We ran r2SCAN on monoclinic BiHf$_2$TaO$_8$ (space group P2) and found that its V/N is 13 Å3/atom.
We ran r2SCAN+U on triclinic CoVO$_3$ (space group P$\bar{1}$) and found that its theoretical density is 5.20 g/cm3 and its energy relative to the most stable decomposition products is 17 meV atom⁻¹.
We ran r2SCAN on monoclinic Rh$_3$PtBi$_2$Sb$_2$ (space group Pm) (without spin polarization) and found that its G-modulus is 42 GPa and its Young modulus is 113 GPa.
We ran r2SCAN on NiNpB4 (space group Pbam) and found that its calculated energy band gap is 0.0 eV.
When trigonal Mg$_2$BeAs$_2$ (space group P3m1) is calculated with HSE06, the calculated minimum direct energy gap is 2.36 eV.
When MgCd2TeO6 (space group R3) is calculated with r2SCANh, the magnetic moment is 0.0 Bohr magnetons per atom.
When orthorhombic HfRhIr (space group Pnma) is calculated with r2SCAN, the calculated energy band gap is 0.0 eV.
When VO (space group Pmmn) (transition: Néel) is calculated with r2SCAN+U fit to orders, the mean-field Néel temperature T_N from energy mapping is 1163 K, the Curie-Weiss temperature from energy mapping is -2249 K, the spin-wave bandwidth from exchange constants fitted to magnetic orderings is 222 meV and the spin-wave velocity v$_{sw}$ from exchange constants fitted to different magnetic orders is 62.6 km/s.
We ran r2SCAN+D4 on orthorhombic SbSBr (space group Pmmn) and found that its formation enthalpy is -0.4 eV atom⁻¹.
When rhombohedral GdClF (space group R3m) is calculated with r2SCAN+rVV10, the V/N is 20 Å3/atom.
We ran r2SCAN on Sm2Mg11Zn3 (space group P4/mmm) (remark: 4f moments left out) and found that its magnetic moment is 0.0 Bohr magnetons per atom.
We ran r2SCAN on rhombohedral LaTi(BO$_3$)$_2$ (space group R$\bar{3}$) and found that its V/N is 11 Å3/atom.
When trigonal ordered Sr$_{0.5}$Ca$_{0.5}$AgP (space group P$\bar{3}$m1) is calculated with HSE06, the V/N is 22 Å3/atom.
We ran r2SCAN+rVV10 on orthorhombic K$_2$AgBi (space group Cmcm) and found that its theoretical density is 4.72 g/cm3 and its crystal binding energy relative to isolated atoms is 2.29 eV atom⁻¹.
When Al3BC (space group P63/mmc) is calculated with PBE, the theoretical density is 2.81 g/cm3, the energy relative to the most stable decomposition products is -42 meV atom⁻¹ and the crystal binding energy relative to isolated atoms is 4.98 eV atom⁻¹.
Experiment gives NbS4 (amorphous) a density of 3.38 g/cm³ (mechanochemically prepared powder, gas pycnometry). We ran r2SCAN+rVV10 on NbS4 (space group P2/m) and found that its theoretical density is 3.26 g/cm3 and its crystal binding energy relative to isolated atoms is 4.55 eV atom⁻¹.
When tetragonal CrVWO$_6$ (space group P4$_2$nm) (transition: Néel) is calculated with r2SCAN+U fit to orders, the Curie-Weiss temperature from energy mapping is 61 K, the spin-wave bandwidth from exchange constants fitted to magnetic orderings is 50 meV and the spin-wave velocity v$_{sw}$ from exchange constants fitted to different magnetic orders is 4.3 km/s.
When rhombohedral Ca$_2$YNbO$_6$ (space group R$\bar{3}$) is calculated with r2SCANh, the calculated minimum direct energy gap is 5.32 eV, the theoretical density is 4.35 g/cm3 and the energy relative to the most stable decomposition products is 36 meV atom⁻¹.
We ran r2SCAN+U on monoclinic Li$_5$Fe$_3$Si$_2$O$_{10}$ (space group C2) and found that its theoretical density is 4.06 g/cm3 and its energy relative to the most stable decomposition products is 109 meV atom⁻¹.
In the lab, CaCO3 (R-3c) shows a volume of 12.29 Å³/atom (298 K, diffraction). We ran HSE06 on calcite (CaCO$_3$) and found that its V/N is 12 Å3/atom.
We ran r2SCAN+rVV10 on tetragonal Ra$_2$PdUO$_6$ (space group I4/m) and found that its V/N is 16 Å3/atom.
We ran r2SCAN on tetragonal EuRhCuP$_2$ (space group P4/nmm) and found that its maximum local magnetic moment is 6.72 μB, its spontaneous magnetization is 0.00 T, its absolute value of the spin polarization at E$_F$ is 0.0 % and its E(lowest non-FM order) − E(FM) is -7 meV per magnetic atom.
When rhombohedral Ba$_2$Rh$_3$In (space group R$\bar{3}$m) is calculated with r2SCAN, the formation enthalpy is -0.3 eV atom⁻¹.
When full-Heusler Ni$_2$HfSn is calculated with PBE, the formation enthalpy is -0.5 eV atom⁻¹.
We ran r2SCAN on cubic CrTi$_3$N$_4$ (space group Pm$\bar{3}$m) and found that its calculated energy band gap is 0.0 eV.
We ran PBE on tetragonal CsCuO (space group I4/mmm) and found that its formation enthalpy is -1.0 eV atom⁻¹.
We ran r2SCAN on tetragonal UCo$_2$Si$_2$ (space group I4/mmm) and found that its V/N is 15 Å3/atom.
When monoclinic Cu$_5$Mn$_4$F$_{18}$ (space group C2) is calculated with r2SCAN, the theoretical density is 4.56 g/cm3, the energy relative to the most stable decomposition products is 16 meV atom⁻¹ and the crystal binding energy relative to isolated atoms is 4.09 eV atom⁻¹.
We ran r2SCAN on Bi2O2S (space group I4/mmm) and found that its V/N is 18 Å3/atom.
When orthorhombic Na$_2$(OH)I (space group Cmcm) is calculated with PBE, the calculated minimum direct energy gap is 3.65 eV.
When Fe3W7N12 (space group C2/m) is calculated with PBEsol, the V/N is 10 Å3/atom.
We ran r2SCAN+rVV10 on monoclinic TeS$_2$ (space group C2) (remark: the crystal is unstable) and found that its energy released on O$_2$ uptake is 3.68 eV per molecule.